Simulation summary

According to DFT-PBE, InGdBa2Te5 in Cmc21 has a lattice parameter a of 4.597 Å and a unit-cell edge length b of 20.597 Å. Measurements on it find a = 4.501 Å (153 K, X-ray diffraction, on the paper's own axes).

At the DFT-r2SCAN level, bismoclite (BiOCl) shows a lattice parameter a of 3.894 Å and a cell length c of 7.581 Å. In the lab, it shows a = 3.892, c = 7.376 Å (tetragonal, powder, XRD).